{"compound": "In3Ga2AlN6 (indium gallium aluminum nitride)", "space_group": "R3, #146", "system": "O-on-N substitution (site 1 of 4), 16.7% O doping", "method": "r2SCAN", "unit-cell parameter a [angstrom]": 5.755, "unit cell dimension c [angstrom]": 16.82, "average bond length at the dopant site (4 nearest neighbors) [angstrom]": 2.107, "volumetric strain based on volume per atom [%]": 0.974}
{"compound": "LiO3 (lithium oxide)", "space_group": "Imm2, #44", "system": "(100)-oriented surface, film thickness 5.4 Å", "method": "r2SCAN", "average nearest-neighbor distance [angstrom]": 1.500, "film thickness (nucleus to nucleus) [angstrom]": 3.924, "shortest interatomic contact [angstrom]": 1.332}
{"compound": "AgInSiSe4", "space_group": "I-4", "system": "Cd substituting for Ag, 20% Cd", "method": "r2SCAN", "unit-cell parameter a [angstrom]": 5.778, "unit cell dimension c [angstrom]": 11.03, "average bond length at the dopant site (4 nearest neighbors) [angstrom]": 2.684, "volumetric strain based on volume per atom [%]": 0.958}
{"compound": "Y5Sc3P8", "space_group": "R-3m", "method": "PBEsol", "cell volume per atom [A^3/atom]": 20.5}
{"compound": "ScV2AlO6", "space_group": "R3", "system": "Si substituting for Al, 1 in 4", "method": "r2SCAN", "near-EF spin polarization [%]": 100, "total spin magnetic moment of the cell [μ_B]": 17, "largest on-site spin moment [μ_B]": 1.762}
{"compound": "Ni4Al", "space_group": "Imma", "method": "PET-OMat-S (machine-learned potential)", "E_f [eV per atom]": -0.27}
{"compound": "Ta2Mo3CrC6 (tantalum molybdenum chromium carbide)", "space_group": "P3m1, #156", "system": "B-on-C substitution (site 1 of 6), 1 out of 24", "method": "HSE06", "density of states within about 0.4 eV of the Fermi energy [states/eV per atom]": 0.349}
{"compound": "Li3CuCl4 (lithium copper chloride)", "space_group": "R3m, #160", "method": "r2SCAN", "conduction-band effective mass [m₀]": 0.47}
{"compound": "FeCo2", "space_group": "P-3m1", "system": "Ru substituting for Fe, 1 in 12", "method": "r2SCAN", "unit-cell parameter a [angstrom]": 4.002, "unit cell dimension c [angstrom]": 4.905, "average bond length at the dopant site (8 nearest neighbors) [angstrom]": 2.496, "volumetric strain based on volume per atom [%]": 0.769}
{"compound": "RbPbAs (rubidium lead arsenide)", "space_group": "P63mc, #186", "method": "r2SCAN", "unit-cell parameter a [angstrom]": 4.342, "unit cell dimension c [angstrom]": 13.09}
{"compound": "Pt-Cu compound Pt8Cu", "space_group": "I4/mmm, #139", "method": "EAM (force field)", "isotropic shear modulus μ (Hill approximation) [GPa]": 72.41, "Hill-averaged Young's modulus [GPa]": 200.0, "elastic stiffness coefficient c11 [GPa]": 386.7, "elastic stiffness coefficient c12 [GPa]": 205.5, "elastic stiffness coefficient c13 [GPa]": 246.4, "elastic stiffness coefficient c33 [GPa]": 350.3}
{"compound": "Ti-Ta-W compound TiTa2W8", "space_group": "C2/m, #12", "method": "PBEsol", "cell volume per atom [A^3/atom]": 15.9}
{"compound": "SrCo2Sb2", "space_group": "I4/mmm", "system": "(101) surface, 8.0 Å film", "method": "PBEsol", "density of states within about 0.2 eV of the Fermi energy [states/eV per atom]": 0.901, "near-EF spin polarization [%]": 0.24, "largest on-site spin moment [μ_B]": 0.508}
{"compound": "clinoenstatite-type MgGeO3", "system": "Au-on-Mg substitution (site 2 of 2), 25% Au doping", "method": "HSE06", "calculated maximum gap around the Fermi energy [eV]": 1.988, "calculated highest occupied to lowest unoccupied eigenvalue gap [eV]": 1.988, "total spin magnetic moment of the cell [μ_B]": 1, "largest on-site spin moment [μ_B]": 0.522, "experimental value": "undoped MgGeO3 (Pbca): optical gap 5.68 eV (polycrystal, 295 K, diffuse reflectance)"}
{"compound": "TiRh4Al5", "space_group": "P4/mmm", "system": "neutral Al vacancy (site 2 of 3), 40-atom cell, from the pure elements", "method": "PBEsol", "E_f [eV]": 2.71}
{"compound": "MgSn3O4 (magnesium tin oxide)", "space_group": "C2/m, #12", "system": "2D sheet, 1 ML", "method": "r2SCAN+D3(BJ)", "ionization energy [eV]": 5.27}